When SrTiO3 (space group Amm2) (at 6 GPa) is calculated with rigid-ion Morse (force field), the volume is 11.7 Å³ per atom. Measurements on SrTiO3 (Pm-3m) at ambient pressure find a volume of 11.91 Å³/atom (diffraction).
When MgSnGe2N4 (space group Cm) is calculated with PBEsol, the volume is 13.3 Å³ per atom.
When orthorhombic BTO (-3% equibiaxial strain in (001)) is calculated with optB88-vdW, the volume is 12.7 Å³ per atom. As measured, unstrained BaTiO3 (Amm2) has a volume of 12.87 Å³/atom (diffraction).
When ordered AlAs0.8Sb0.2 (space group I-4m2, No. 119) (-1% equibiaxial strain in (001)) is calculated with PBE+D3(BJ), the volume is 23.8 Å³ per atom.
When ordered Bi2Se0.75Te0.25 (space group P3m1, No. 156) is calculated with PBE+D3(BJ), the volume is 31.1 Å³ per atom.
When Fe2Pt3Ni3 (space group Cmmm, No. 65) is calculated with PBE, the volume is 13.1 Å³ per atom.
When ordered Sn0.3Ge0.6Si0.1 (space group R3m, No. 160) (+0.5% equibiaxial strain in (0001)) is calculated with LDA, the volume is 26.0 Å³ per atom.
When WZ indium arsenide is calculated with PBE, the volume is 29.6 Å³ per atom. When InAs (F-43m) is measured, the volume is 27.79 Å³/atom (diffraction).
We ran r²SCAN on WC-type NbN (space group P-6m2) (-2.4% biaxial strain in the (0001) plane) and found that its volume is 10.4 Å³ per atom. Measurements on unstrained NbN (P-6m2) find a volume of 10.44 Å³/atom (diffraction).
We ran PBE on hcp cadmium and found that its volume is 23.0 Å³ per atom. Experiment gives it a volume of 21.59 Å³/atom (diffraction).
When W3ReS4Se4 (space group P3m1, No. 156) (+2% equibiaxial strain in (0001)) is calculated with r²SCAN+D3(BJ), the volume is 19.7 Å³ per atom.
We ran PET-OMat-S (machine-learned potential) on TiWSe2 (space group P-3m1, No. 164) and found that its volume is 16.9 Å³ per atom.
We ran SevenNet-0 (machine-learned potential) on ordered Mg0.25Hg0.75S0.5Se0.5 (space group Amm2, No. 38) and found that its volume is 28.0 Å³ per atom.
When barium iron tantalate (space group P4/mmm, No. 123) (AFM, alternating (001) planes) is calculated with PBE, the volume is 13.9 Å³ per atom.
We ran rev-vdW-DF2 on SnMoS4 (space group P-6m2, No. 187) and found that its volume is 20.0 Å³ per atom.
When Nb2TaCN2 (space group P3m1) is calculated with PBEsol, the volume is 10.8 Å³ per atom.